First-principles data

Within PBEsol, 2H-carborundum [P6$_{3}$mc] (uniaxial [11$\bar{2}$0] strain of -0.5%) is found to have a mean atomic volume of 10 Å^3/atom. As measured, unstrained SiC (P63mc) has a volume of 10.34 Å³/atom (diffraction).

Within PBE, GaAlSb$_{2}$ (gallium aluminum antimonide) [P$\bar{4}$m2] is found to have a mean atomic volume of 30 Å^3/atom.

lanthanum orthochromite [Pnma] was studied in PBE (remark: not the ground state), where its mean atomic volume equals 12 Å^3/atom. As measured, it has a volume of 11.77 Å³/atom (diffraction).

scandium orthoaluminate [R32] was studied in rigid-ion Morse (force field), where its mean atomic volume equals 10 Å^3/atom. Experiment gives ScAlO3 (Pnma) a volume of 9.30 Å³/atom (diffraction).

Within SevenNet-0 (machine-learned potential), Ag2CuTi [P4/mmm] (at 16 GPa) is found to have a mean atomic volume of 14 Å^3/atom.

Hf2ZrTiN4 [Cm] (-0.8% biaxial strain in the (001) plane) was studied in PET-OMat-S (machine-learned potential), where its mean atomic volume equals 11 Å^3/atom.

SnWO$_{5}$ (tin tungsten oxide) [Pmm2] (at 4 GPa) was studied in PBEsol, where its mean atomic volume equals 14 Å^3/atom.

Within rigid-ion Morse (force field), fluorite-type tin(IV) oxide (at 3 GPa) is found to have a mean atomic volume of 11 Å^3/atom. Measurements on SnO2 (P42/mnm) at ambient pressure find a volume of 11.91 Å³/atom (diffraction).

Within PBEsol, Y2Sc3In2N7 [R3m] (-1% biaxial strain in the (0001) plane) is found to have a mean atomic volume of 12 Å^3/atom.

In$_{4}$Te$_{2}$SeS [P3m1] was studied in PBE+D3(BJ), where its mean atomic volume equals 31 Å^3/atom.

Sn3TiS4Se4 [P-3m1] was studied in PET-OMAD-S+D3(BJ) (machine-learned potential), where its mean atomic volume equals 21 Å^3/atom.

Within CHGNet 0.3.0 (machine-learned potential), HfTaTi$_{2}$O$_{8}$ (hafnium tantalum titanium oxide) [Pmmm] ((001) plane strained biaxially by -1%) is found to have a mean atomic volume of 11 Å^3/atom.

FeB [Pnma] (-1.2% uniaxial strain along [010]) was studied in MACE-MPA-0 (machine-learned potential), where its mean atomic volume equals 8 Å^3/atom. In the lab, unstrained FeB (Pnma) shows a volume of 8.23 Å³/atom (300 K, diffraction).

CsHgBr$_{3}$ (cesium mercury bromide) [Pm$\bar{3}$m] (uniaxial [111] strain of -1%) was studied in r2SCAN, where its mean atomic volume equals 35 Å^3/atom. Experiment gives unstrained CsHgBr3 (Pm-3m) a volume of 38.42 Å³/atom (diffraction).

Within PET-OMat-S (machine-learned potential), LiCuMn$_{2}$O$_{4}$ (lithium copper manganese oxide) [P$\bar{1}$] ((001) plane strained biaxially by -2.4%) is found to have a mean atomic volume of 12 Å^3/atom.

antimony(III) sulfide [C2/m] was studied in SevenNet-0+D3(BJ) (machine-learned potential), where its mean atomic volume equals 23 Å^3/atom. In experiments on Sb2S3 (Pnma), the volume is 24.37 Å³/atom (diffraction).